DFT results

With MACE-MPA-0 (machine-learned potential), we obtain for Cd4 Mg1 Te5 in #44 (remark: without LO-TO splitting) a highest zone-center phonon frequency of 225 cm⁻¹.

Calculations on Br10 Cl1 I1 Rb12 in #12 (at a pressure of 1.5 GPa) with PBEsol (remark: doubtful) yield a hole mass (harmonic mean over directions) of 1.097 m_e.

With PBE, we obtain for Nb1 O6 Pb2 Sc1 in #25 (remark: doubtful) a mean electron effective mass of 0.96 electron masses.

With PBEsol, we obtain for Ir3 Pd1 in #221 (lattice parameters set to Ni3Pd values) a bulk modulus of 846 GPa.

Calculations on Cd3 Hg3 Sb4 in #111 (at a pressure of 6 GPa) with PBEsol yield a volume of 27.5 Å³ per atom.

Calculations on Co1 Fe2 Ni1 in #123 with PBE yield a density of states within about 0.2 eV of the Fermi level of 1.206 states/eV per atom, a spin polarisation near the Fermi level of -74.34 % and a largest spin moment on one atom of 2.771 μB.

Calculations on As1 Na3 Se4 in #217 (lattice parameters set to Na3PSe4 values) with PET-OMAD-S (machine-learned potential) yield a lowest optical phonon at the zone centre (negative if imaginary) of 60.59 cm⁻¹.

With r²SCAN, we obtain for SrH2 in Fm-3m a volume of 16.8 Å³ per atom. As measured, SrH2 (Pnma) has a volume of 14.93 Å³/atom (293 K, diffraction).